Au$_{6}$NiPd [I4/mmm, tetragonal], (001) biaxial strain, ε$_{∥}$ = +2%, ε$_{⊥}$ = 0
functional: PBEsol
DOS within ~0.2 eV of E$_{F}$: 0.518 states/eV per atom
strain energy per atom: 13.09 meV per atom
mean biaxial stress (tension positive): 6.561 GPa

rocksaline MgMoN$_{2}$
functional: r²SCAN
computed smallest direct gap: 1.817 eV

C$_{8}$H$_{12}$ [C2/c, monoclinic]
functional: r2SCAN+D3(BJ)
remark: doubtful
hole conductivity effective mass (directional harmonic mean): 4.719 m_e

Ge$_{2}$H$_{4}$O$_{2}$SSe [Pc, monoclinic], P = 3 GPa
functional: RS-DDH
computed bandgap: 3.87 eV

AgNi [Pmma, orthorhombic], AFM, alternating (010) planes
functional: PBEsol
remark: doubtful
magnetic moment per atom: 0.16 μB per atom

Sn4CdTe5 [I4]
functional: r²SCAN
remark: doubtful: it includes the strain energy of another functional's geometry
formation energy from the elements: -0.28 eV/atom

AsBi$_{4}$GaIn$_{4}$ [R3m, rhombohedral]
functional: PET-OMat-S (machine-learned potential)
isotropic shear modulus μ (Hill approximation): 13.90 GPa
aggregate Young's modulus Y (VRH): 36.43 GPa
elastic tensor component C$_{11}$: 52.56 GPa
elastic tensor component C$_{12}$: 25.92 GPa
elastic tensor component C$_{13}$: 16.76 GPa
elastic tensor component C$_{33}$: 64.48 GPa

BaGa$_{4}$O$_{8}$Pb [Pm, monoclinic], using the BaPbAl$_{4}$O$_{8}$ cell parameters
functional: PBEsol
effective mass of electrons: 0.46 m_e

AlAsO4 [P21]
functional: PBEsol
ΔE vs. C2221 order: 176.9 meV per atom

silver gallium telluride (AgGaTe$_{2}$) [Amm2, orthorhombic], [010] axis strained uniaxially by -0.8%
functional: r²SCAN
mean atomic volume: 31.1 A^3/atom
expt.: unstrained AgGaTe2 (I-42d): volume = 29.51 Å³/atom (diffraction)

Al$_{4}$Cu$_{3}$Rh [P4/mmm, tetragonal]
functional: PBEsol
DOS within ~0.2 eV of E$_{F}$: 0.350 states/eV per atom

B2 AuTi [Pm$\bar{3}$m, cubic], P = 7.5 GPa
functional: PBEsol
remark: doubtful
magnetic moment per atom: 0.22 μB per atom